Computed values

We ran HSE06 hybrid DFT on the (11-20) surface of CdHgZn3S5 (R3m) (7.8 Å film) and found that its calculated band gap is 2.72 eV.

Measurements on bulk Sb2SeTe2 (alloy, R-3m) find a band gap of 0.42 eV (98 K, FTIR). When Sb2SeTe2 (010) (Cm) (film thickness 8.4 Å) is calculated with HSEsol, the calculated band gap is 1.39 eV.

In the lab, AlGaO3 (alloy, R-3c) shows a band gap of 6.45 eV (film, XPS energy-loss onset). When AlGaO3 (0001) (R-3) (film thickness 13.4 Å) is calculated with DFT (PBE), the calculated band gap is 3.50 eV.

As measured, bulk AlN (adamantine, P63mc) has a band gap of 6.2 eV (300 K). When AlN (10-10) (film thickness 8.1 Å) is calculated with HSE06@PBE, the calculated band gap is 3.83 eV.

We ran MS2 on ScNaSTe (R3m) and found that its calculated band gap is 0.88 eV.

We ran r2SCAN meta-GGA on HfGe2SiO8 (P2/m) and found that its calculated band gap is 2.54 eV.

In experiments on NbN (δ, cubic, Fm-3m), the band gap is 0 eV (a metal, no gap). When NbN (I4_1md) is calculated with r2SCAN meta-GGA, the calculated band gap is 0.51 eV.

We ran r2SCAN meta-GGA on SrCaC2H4O6Cl2 (Cm) and found that its calculated band gap is 4.00 eV.

When InSe (P-6m2) is measured, the optical gap is 1.9 eV (film, 2 layers, 300 K, photoluminescence). When a sheet of ε-InSe (P-6m2) (2 layers) is calculated with PBE0@PBE, the calculated band gap is 2.23 eV.

When CdTe (P63mc) is measured, the band gap is 1.47 eV (film, UV-Vis absorption). When wurtzite CdTe (P6_3mc) is calculated with r2SCAN meta-GGA, the calculated band gap is 1.20 eV.

When Sr3Ca3Au2Zn2 (Amm2) is calculated with DFT (PBEsol), the calculated band gap is 0.00 eV.

We ran HSEsol on HgCdSeTe (R3m) and found that its calculated band gap is 0.31 eV.